rev-vdW-DF2 predicts that 1T-PtSe2 has a mean atomic volume of 20.6 A^3/atom. In experiments on PtSe2 (P-3m1), the volume is 20.18 Å³/atom (diffraction).